First-principles data

compound  symmetry  system  theory  result  lab value
Fe3Au8  C2/m  ferromagnetic  r2SCAN  lattice parameter a 9.137 Å; b-axis lattice constant 3.995 Å; c-axis length 10.16 Å; mass density 16.12 g/cc; ⟨d_NN⟩ 2.777 Å; ∠(a, c) of the conventional cell 104.6 deg  -
CsLiZrF6  P312  (0001) biaxial strain, ε = +3%  HSE06  lattice parameter a 5.670 Å; c-axis length 6.359 Å; mass density 3.236 g/cc; ⟨d_NN⟩ 2.145 Å; shortest Li–neighbor distance in the first coordination shell 2.131 Å; longest center-to-vertex distance in the Li coordination polyhedron 2.131 Å  -
Mg3ZnO4  Pmmm  (100) biaxial strain, ε = +2%  PBEsol  lattice parameter a 2.963 Å; b-axis lattice constant 4.309 Å; c-axis length 6.093 Å; mass density 4.318 g/cc; ⟨d_NN⟩ 2.119 Å; shortest O–neighbor distance in the first coordination shell 2.102 Å  -
Na4NiPtSe4  Cm  -  PBEsol  lattice parameter a 10.75 Å; b-axis lattice constant 3.599 Å; c-axis length 11.22 Å; mass density 5.064 g/cc; ⟨d_NN⟩ 2.621 Å; ∠(a, c) of the conventional cell 90.04 deg  -
AuCu5  Pmmn  -0.75% uniaxial strain along [001]  r2SCAN  lattice parameter a 3.650 Å; b-axis lattice constant 7.890 Å; c-axis length 5.225 Å; mass density 11.36 g/cc; ⟨d_NN⟩ 2.538 Å; shortest Au–neighbor distance in the first coordination shell 2.597 Å  -
CrBiTe2  R-3m  -  PBEsol  lattice parameter a 3.745 Å; c-axis length 27.82 Å; mass density 7.610 g/cc; ⟨d_NN⟩ 2.764 Å; shortest Bi–neighbor distance in the first coordination shell 3.105 Å; longest center-to-vertex distance in the Bi coordination polyhedron 3.105 Å  -
Co3Pd5  P4/mmm  (001) biaxial strain, ε = +3%  PBEsol  lattice parameter a 2.745 Å; c-axis length 14.26 Å; mass density 10.95 g/cc; ⟨d_NN⟩ 2.573 Å; shortest Pd–neighbor distance in the first coordination shell 2.560 Å; longest center-to-vertex distance in the Pd coordination polyhedron 2.796 Å  -
C28H18N6  P-1  at a pressure of 1.5 GPa  rVV10  lattice parameter a 6.632 Å; b-axis lattice constant 8.286 Å; c-axis length 9.584 Å; mass density 1.560 g/cc; ⟨d_NN⟩ 1.168 Å; shortest C–neighbor distance in the first coordination shell 1.084 Å  C28H18N6 (P-1): a = 7.045, c = 9.768 Å (single crystal, 273 K, single-crystal X-ray diffraction, on the paper's own axes)
Ag6AsPS6  R3  -  PBEsol  lattice parameter a 10.57 Å; c-axis length 8.811 Å; mass density 5.523 g/cc; ⟨d_NN⟩ 2.310 Å  -
stibnite Sb2S3  Pnma  uniaxially strained by -0.75% along [001]  r²SCAN+D3(BJ)  lattice parameter a 11.46 Å; b-axis lattice constant 3.841 Å; c-axis length 11.07 Å; mass density 4.630 g/cc; ⟨d_NN⟩ 2.509 Å; shortest Sb–neighbor distance in the first coordination shell 2.469 Å  Sb2S3 (Pnma): a = 11.311, b = 3.839, c = 11.223 Å (diffraction, on the paper's own axes); unstrained Sb2S3 (Pnma): density 4.6 g/cm³ (293 K)
Ga5P3As2  C2  (010) biaxial strain, ε = -2%  r2SCAN  lattice parameter a 12.13 Å; b-axis lattice constant 5.626 Å; c-axis length 8.575 Å; mass density 4.745 g/cc; ⟨d_NN⟩ 2.361 Å; shortest P–neighbor distance in the first coordination shell 2.345 Å  -
Ba2Mg4GaSn3  P-4m2  -  r2SCAN  lattice parameter a 4.826 Å; c-axis length 12.19 Å; mass density 4.665 g/cc; ⟨d_NN⟩ 3.041 Å  -
Mo2W2PdPt7  Pmm2  -0.75% biaxial strain in the (001) plane  r2SCAN  lattice parameter a 2.744 Å; b-axis lattice constant 3.933 Å; c-axis length 16.68 Å; mass density 18.74 g/cc; ⟨d_NN⟩ 2.731 Å; shortest Pt–neighbor distance in the first coordination shell 2.712 Å  -
BaCu2Bi4  Cmmm  +1.6% biaxial strain in the (010) plane  r²SCAN+D3(BJ)  lattice parameter a 4.692 Å; b-axis lattice constant 17.94 Å; c-axis length 4.723 Å; mass density 9.191 g/cc; ⟨d_NN⟩ 2.863 Å; shortest Cu–neighbor distance in the first coordination shell 2.560 Å  -
Bi3SbTe6  R-3m  at a pressure of 4 GPa  r²SCAN+rVV10  lattice parameter a 4.273 Å; c-axis length 119.5 Å; mass density 7.985 g/cc; ⟨d_NN⟩ 3.039 Å; shortest Bi–neighbor distance in the first coordination shell 3.021 Å; longest center-to-vertex distance in the Bi coordination polyhedron 3.190 Å  -
Sr2Au3Ag4  Fmmm  -  r2SCAN  lattice parameter a 5.558 Å; b-axis lattice constant 9.718 Å; c-axis length 14.47 Å; mass density 10.18 g/cc; ⟨d_NN⟩ 2.881 Å; shortest Sr–neighbor distance in the first coordination shell 3.271 Å  -
C15 ScNi2  -  -  r2SCAN  lattice parameter a 6.857 Å; mass density 6.688 g/cc; ⟨d_NN⟩ 2.564 Å  a = 6.906 Å (diffraction)
AgCo4Ni3  P3m1  (0001) biaxial strain, ε = -2.25%  PBEsol  lattice parameter a 2.464 Å; c-axis length 16.58 Å; mass density 9.897 g/cc; ⟨d_NN⟩ 2.439 Å; shortest Ag–neighbor distance in the first coordination shell 2.464 Å; longest center-to-vertex distance in the Ag coordination polyhedron 2.740 Å  -
A15 V3Sn  -  -  r2SCAN  lattice parameter a 4.935 Å; mass density 7.505 g/cc; ⟨d_NN⟩ 2.540 Å  a = 4.975 Å (diffraction)
TaSi2  C2/m  uniaxially strained by -2% along [001]  r2SCAN  lattice parameter a 9.397 Å; b-axis lattice constant 2.811 Å; c-axis length 8.046 Å; mass density 8.166 g/cc; ⟨d_NN⟩ 2.577 Å; shortest Si–neighbor distance in the first coordination shell 2.517 Å  unstrained TaSi2 (C40, P6222): density 9140 kg/m³, or 9.14 g/cm³
Ba3Sr5Ti8O24  P4/mmm  (110) biaxial strain, ε = +3%  r2SCAN  lattice parameter a 7.959 Å; c-axis length 8.127 Å; mass density 5.221 g/cc; ⟨d_NN⟩ 2.100 Å; shortest Sr–neighbor distance in the first coordination shell 2.722 Å; longest center-to-vertex distance in the Sr coordination polyhedron 2.916 Å  -
CoNi5  P4/mmm  -  PBEsol  lattice parameter a 2.442 Å; c-axis length 10.44 Å; mass density 9.396 g/cc; ⟨d_NN⟩ 2.442 Å; shortest Co–neighbor distance in the first coordination shell 2.442 Å; longest center-to-vertex distance in the Co coordination polyhedron 2.444 Å  -
CSe2  P42/mnm  relaxed from P42/mnm  r²SCAN+rVV10  lattice parameter a 5.505 Å; c-axis length 5.897 Å; mass density 3.159 g/cc; ⟨d_NN⟩ 1.691 Å; shortest distance between carbon and a neighbouring atom 1.691 Å  -
NbWIrCu  Pmm2  -  r2SCAN  lattice parameter a 2.764 Å; b-axis lattice constant 4.448 Å; c-axis length 4.823 Å; mass density 14.92 g/cc; ⟨d_NN⟩ 2.720 Å  -